Calculated properties

According to HSE06, AuAg$_{2}$MnS$_{4}$ in I$\bar{4}$2m ((001) biaxial strain, ε = -0.5%) has a lowest zone-centre optic mode frequency (negative when imaginary) of -48.10 cm⁻¹.
According to GGA-PBEsol, rhombohedral NbKO$_{3}$ has a static dielectric constant of 43.7. When NbKO3 (Amm2) is measured, the static permittivity is 1000 (component relevant to r42).
According to GGA-PBEsol, PbAgLa in P6$_{3}$mc has a density of states within about 0.2 eV of the Fermi energy of 0.194 states/eV per atom.
According to rVV10, SnNbS$_{2}$Se$_{2}$ in P$\bar{3}$m1 ((0001) biaxial strain, ε = +1.2%) has a lowest zone-centre optic mode frequency (negative when imaginary) of 30.85 cm⁻¹.
At the HISS level, Nb5Ga in P2/m shows a computed E$_{g}$ of 0.00 eV.
At the GGA-PBEsol level, CaO$_{2}$ in C2/c (remark: without LO-TO splitting) shows a highest optical phonon frequency at Γ of 889 cm⁻¹.
According to LDA, ZrZn$_{2}$N$_{2}$ in P$\bar{3}$m1 (constrained to the Mg$_{2}$ZrN$_{2}$ lattice) has a computed E$_{g}$ of 0.00 eV.
At the SOGGA level, Al$_{2}$TeSe$_{4}$ in I4/m (-2% uniaxial strain parallel to [110]) shows a static dielectric constant of 17.6.
At the GGA-PBEsol level, V$_{2}$CaO$_{6}$ in C2/m ((001) biaxial strain, ε = -1.5%) (remark: without LO-TO splitting) shows a highest optical phonon frequency at Γ of 996 cm⁻¹. Experiment gives unstrained V2CaO6 (C2/m) a highest zone-centre phonon of 958 cm⁻¹ (powder, Raman spectroscopy).
According to GGA-PBEsol, AgYO in P4/nmm has a C$_{33}$ of 115.9 GPa, a C$_{44}$ of 15.06 GPa, a Hill-averaged Poisson ratio of 0.328, a longitudinal wave velocity of the polycrystalline aggregate of 4.253 km s⁻¹, a polycrystalline transverse sound velocity of 2.153 km s⁻¹ and a Debye temperature from elastic constants of 274.9 K.
According to HSE06, Cd$_{2}$Sr$_{2}$SiGe in P4mm (constrained to the Sr$_{2}$Mg$_{2}$SiGe lattice) has a density of states within about 0.2 eV of the Fermi energy of 0.160 states/eV per atom.
At the GGA-PBEsol level, LuY$_{2}$K$_{3}$Te$_{6}$ in C2/m shows a static dielectric constant of 13.3.
According to r²SCAN, Ni$_{5}$Cr in Cmmm has a lowest zone-centre optic mode frequency (negative when imaginary) of 188.1 cm⁻¹.
According to HSE06, Na$_{2}$K$_{3}$RbP$_{2}$ in P3m1 (remark: without LO-TO splitting) has a highest optical phonon frequency at Γ of 183 cm⁻¹.
At the GGA-PBEsol level, Ti$_{6}$BAs$_{2}$ in P$\bar{6}$2m (constrained to the Ti$_{6}$BP$_{2}$ lattice) shows an electrical resistivity at 300 K of 26.7 uOhm cm.
At the r²SCAN level, M-fergusonite NbLuO$_{4}$ ((001) biaxial strain, ε = -1%) (remark: without LO-TO splitting) shows a highest optical phonon frequency at Γ of 820 cm⁻¹.
According to HSE06, Li$_{3}$RbCsBr$_{5}$ in Cm has a mean first-shell distance ⟨R⟩ for the Br site of 2.546 Å.
According to PET-OMat-S (machine-learned potential), wurtzite BN (-4.5% uniaxial strain parallel to [11$\bar{2}$0]) has an elastic strain energy of 36.04 meV/atom and a σ$_{uniaxial}$ (tensile > 0) of -45.20 GPa.
According to GGA-PBEsol, In4GaP3Sb2 in R3m (remark: without LO-TO splitting) has a highest optical phonon frequency at Γ of 312 cm⁻¹.
According to GGA-PBEsol, cubic AlAs (6 GPa) has a computed direct band gap of 2.462 eV. Experiment gives AlAs (F-43m) at ambient pressure a smallest direct gap of 3.13 eV.
At the EAM (force field) level, Al$_{2}$Ti$_{5}$Mg in Cmmm shows a bulk modulus of 79 GPa.
At the optB88-vdW level, K2Mg3SnP4 in C222 shows a computed E$_{g}$ of 1.00 eV.
According to r²SCAN, Cd$_{4}$Te$_{3}$Se in P$\bar{4}$3m has a frequency of the highest optical mode at Γ in the computed cell of 162.5 cm⁻¹ and a mixing energy relative to CdTe and CdSe in the F$\bar{4}$3m structure of 10.70 meV/atom.
At the LDA level, Al$_{3}$Ru$_{3}$W$_{2}$ in P$\bar{6}$m2 shows an atomic volume of 14.1 Å³/atom.